DFT results

* Y-Ag compound Y2Ag in P-62m, no. 189: r2SCAN ρ 5.740 g/cm³, average nearest-neighbor distance ⟨dNN⟩ 2.931 Å, a 7.574 Å, length of lattice vector c 4.991 Å, average distance between Y and its 4 nearest neighbours 3.162 Å
* ZrTiGe2O8 in I-4, no. 82: HSE06 ρ 5.778 g/cm³, average nearest-neighbor distance ⟨dNN⟩ 1.817 Å, a 4.770 Å, length of lattice vector c 10.42 Å, average distance between Zr and its 8 nearest neighbours 2.187 Å, average distance between Ti and its 8 nearest neighbours 2.113 Å
* SnWMoSe6 (tin tungsten molybdenum selenide) in Cm, no. 8: r2SCAN+D3(BJ) ρ 7.166 g/cm³, average nearest-neighbor distance ⟨dNN⟩ 2.561 Å, a 16.61 Å, unit-cell edge length b 3.440 Å, length of lattice vector c 7.491 Å, lattice angle β of the conventional cell 109.2 °
* In2Ga2BNP4 in Cm, no. 8: PBEsol ρ 4.776 g/cm³, average nearest-neighbor distance ⟨dNN⟩ 2.104 Å, a 12.09 Å, unit-cell edge length b 3.693 Å, length of lattice vector c 9.231 Å, lattice angle β of the conventional cell 119.1 °
* In3BiS2SeTe3 in Imm2, no. 44: r2SCAN ρ 6.429 g/cm³, average nearest-neighbor distance ⟨dNN⟩ 2.833 Å, a 4.320 Å, unit-cell edge length b 5.743 Å, length of lattice vector c 22.47 Å, average distance between In and its 6 nearest neighbours 2.990 Å
* Cs2K3NaI6 (cesium potassium sodium iodide) in Cm, no. 8: r2SCAN ρ 3.442 g/cm³, average nearest-neighbor distance ⟨dNN⟩ 3.516 Å, a 26.78 Å, unit-cell edge length b 5.064 Å, length of lattice vector c 8.788 Å, lattice angle β of the conventional cell 109.0 °
* Zr6ZnBi2 in P-62m: r2SCAN ρ 8.357 g/cm³, average nearest-neighbor distance ⟨dNN⟩ 2.899 Å, a 7.785 Å, length of lattice vector c 3.902 Å, average distance between Bi and its 9 nearest neighbours 3.066 Å
* Cu-Ni-In-Sn compound Cu8Ni4InSn3 in I4mm, no. 107: r2SCAN ρ 9.365 g/cm³, average nearest-neighbor distance ⟨dNN⟩ 2.606 Å, a 5.460 Å, length of lattice vector c 14.44 Å, average distance between Sn and its 12 nearest neighbours 2.670 Å, average distance between In and its 12 nearest neighbours 2.680 Å
* AlVO4 (aluminum vanadium oxide) in Fd-3m, no. 227: HSE06 ρ 3.619 g/cm³, average nearest-neighbor distance ⟨dNN⟩ 1.717 Å, a 8.046 Å, average distance between Al and its 8 nearest neighbours 2.561 Å
* Cu-Al-Zn-Ga compound Cu10Al3ZnGa2 in Amm2, no. 38: PBEsol ρ 7.707 g/cm³, average nearest-neighbor distance ⟨dNN⟩ 2.504 Å, a 5.887 Å, unit-cell edge length b 5.801 Å, length of lattice vector c 11.62 Å, average distance between Zn and its 12 nearest neighbours 2.651 Å
* orthorhombic AgGaSe2: HSE06 ρ 5.525 g/cm³, average nearest-neighbor distance ⟨dNN⟩ 2.474 Å, a 7.022 Å, unit-cell edge length b 8.442 Å, length of lattice vector c 6.805 Å, average distance between Se and its 4 nearest neighbours 2.546 Å; vs experimental value: AgGaSe2 (I-42d): density = 5.71 g/cm³ (single crystal); AgGaSe2 (Pna21): a = 6.824, b = 8.346, c = 6.669 Å (nanostructure, powder XRD, on the paper's own axes)
* La3PS2 in C2/m, no. 12: r2SCAN ρ 5.390 g/cm³, average nearest-neighbor distance ⟨dNN⟩ 2.954 Å, a 7.281 Å, unit-cell edge length b 12.62 Å, length of lattice vector c 7.284 Å, lattice angle β of the conventional cell 109.5 °
* HfVTa4Si4 (hafnium vanadium tantalum silicide) in P4/m, no. 83: r2SCAN ρ 11.38 g/cm³, average nearest-neighbor distance ⟨dNN⟩ 2.518 Å, a 6.658 Å, length of lattice vector c 3.506 Å, average distance between V and its 4 nearest neighbours 2.572 Å, average distance between Hf and its 4 nearest neighbours 2.670 Å
* Bi3SbS2Se2Te2 in Pm, no. 6: HSE06+D3 ρ 6.843 g/cm³, average nearest-neighbor distance ⟨dNN⟩ 2.824 Å, a 7.166 Å, unit-cell edge length b 4.141 Å, length of lattice vector c 10.24 Å, lattice angle β of the conventional cell 101.7 °
* Al4Zr4Te3Se in I4mm, no. 107: r2SCAN ρ 5.733 g/cm³, average nearest-neighbor distance ⟨dNN⟩ 2.739 Å, a 6.467 Å, length of lattice vector c 12.95 Å, average distance between Te and its 9 nearest neighbours 3.084 Å, average distance between Se and its 9 nearest neighbours 3.045 Å
* Ba2SrCaTe4 (barium strontium calcium telluride) in P2/m, no. 10: r2SCAN ρ 4.801 g/cm³, average nearest-neighbor distance ⟨dNN⟩ 3.349 Å, average distance between Sr and its 6 nearest neighbours 3.349 Å, average distance between Ca and its 6 nearest neighbours 3.293 Å
* Zr4Ta2Si5 in C2/m: r2SCAN ρ 6.621 g/cm³, average nearest-neighbor distance ⟨dNN⟩ 2.558 Å, a 6.505 Å, unit-cell edge length b 11.07 Å, length of lattice vector c 6.466 Å, lattice angle β of the conventional cell 110.9 °
* K2CoF6 (potassium cobalt fluoride) in Fm-3m, no. 225: r2SCAN ρ 3.083 g/cm³, average nearest-neighbor distance ⟨dNN⟩ 2.079 Å, a 8.148 Å, average distance between K and its 12 nearest neighbours 2.887 Å
* Sr3CoC3P2N in Pm, no. 6: HSE06 ρ 3.432 g/cm³, average nearest-neighbor distance ⟨dNN⟩ 1.902 Å, a 9.038 Å, unit-cell edge length b 5.719 Å, length of lattice vector c 9.124 Å, lattice angle β of the conventional cell 117.1 °
* BaSr3V2O8 (barium strontium vanadium oxide) in Amm2, no. 38: r2SCAN ρ 5.504 g/cm³, average nearest-neighbor distance ⟨dNN⟩ 2.127 Å, a 5.437 Å, unit-cell edge length b 5.426 Å, length of lattice vector c 12.89 Å, average distance between Sr and its 9 nearest neighbours 2.678 Å
* Cs2Au2I5Br in Fmm2: r2SCAN ρ 5.510 g/cm³, average nearest-neighbor distance ⟨dNN⟩ 2.930 Å, average nearest-neighbor distance for bromine atoms 2.466 Å, average nearest-neighbor distance for iodine atoms 2.671 Å
* Nb-Ni-Pt compound Nb4Ni3Pt in Fmm2, no. 42: r2SCAN ρ 10.49 g/cm³, average nearest-neighbor distance ⟨dNN⟩ 2.681 Å, a 5.418 Å, unit-cell edge length b 8.927 Å, length of lattice vector c 9.723 Å, average distance between Pt and its 12 nearest neighbours 2.747 Å
* Mg3Se2S in Pm: HSE06 ρ 2.912 g/cm³, average nearest-neighbor distance ⟨dNN⟩ 2.503 Å, a 7.186 Å, unit-cell edge length b 4.146 Å, length of lattice vector c 10.35 Å, lattice angle β of the conventional cell 103.4 °
* W6CoNi3Al6 in P-6: r2SCAN ρ 10.82 g/cm³, average nearest-neighbor distance ⟨dNN⟩ 2.581 Å, a 6.961 Å, length of lattice vector c 5.487 Å, average distance between Co and its 11 nearest neighbours 2.608 Å, average distance between Ni and its 11 nearest neighbours 2.626 Å
* Ag2In2Te3Se in Pc: HSE06 ρ 5.763 g/cm³, average nearest-neighbor distance ⟨dNN⟩ 2.703 Å, a 7.387 Å, unit-cell edge length b 7.811 Å, length of lattice vector c 11.64 Å, lattice angle β of the conventional cell 128.9 °
* Sr2Pb4Te3Se3 in C2/m: HSE06 ρ 6.831 g/cm³, average nearest-neighbor distance ⟨dNN⟩ 3.156 Å, a 23.49 Å, unit-cell edge length b 4.525 Å, length of lattice vector c 7.879 Å, lattice angle β of the conventional cell 109.5 °
* Ag2SbAsSe2 in Pmn21, no. 31: r2SCAN ρ 5.736 g/cm³, average nearest-neighbor distance ⟨dNN⟩ 2.519 Å, a 4.179 Å, unit-cell edge length b 12.60 Å, length of lattice vector c 6.273 Å, average distance between Sb and its 4 nearest neighbours 2.691 Å
* La4AsPTe2 in Pmm2, no. 25: r2SCAN ρ 6.038 g/cm³, average nearest-neighbor distance ⟨dNN⟩ 3.037 Å, a 4.396 Å, unit-cell edge length b 6.320 Å, length of lattice vector c 9.075 Å, average distance between As and its 6 nearest neighbours 3.068 Å
* In2Al5GaB2P10 in Cm, no. 8: PBEsol ρ 3.245 g/cm³, average nearest-neighbor distance ⟨dNN⟩ 2.267 Å, a 31.52 Å, unit-cell edge length b 3.800 Å, length of lattice vector c 6.559 Å, lattice angle β of the conventional cell 94.07 °
* Ga2InB3AsSb5 in Pmm2: r2SCAN ρ 5.786 g/cm³, average nearest-neighbor distance ⟨dNN⟩ 2.388 Å, a 3.972 Å, unit-cell edge length b 12.00 Å, length of lattice vector c 5.842 Å, average distance between B and its 4 nearest neighbours 2.347 Å
* Pd6Cu3AgSb2 (palladium copper silver antimonide) in Cm, no. 8: PBEsol ρ 10.94 g/cm³, average nearest-neighbor distance ⟨dNN⟩ 2.659 Å, a 8.054 Å, unit-cell edge length b 7.578 Å, length of lattice vector c 6.207 Å, lattice angle β of the conventional cell 108.8 °
* CsRb2Ag3As2 (cesium rubidium silver arsenide) in R-3m, no. 166: HSE06 ρ 5.058 g/cm³, average nearest-neighbor distance ⟨dNN⟩ 2.981 Å, a 6.335 Å, length of lattice vector c 22.02 Å, average distance between Cs and its 14 nearest neighbours 4.065 Å, average distance between Rb and its 14 nearest neighbours 3.798 Å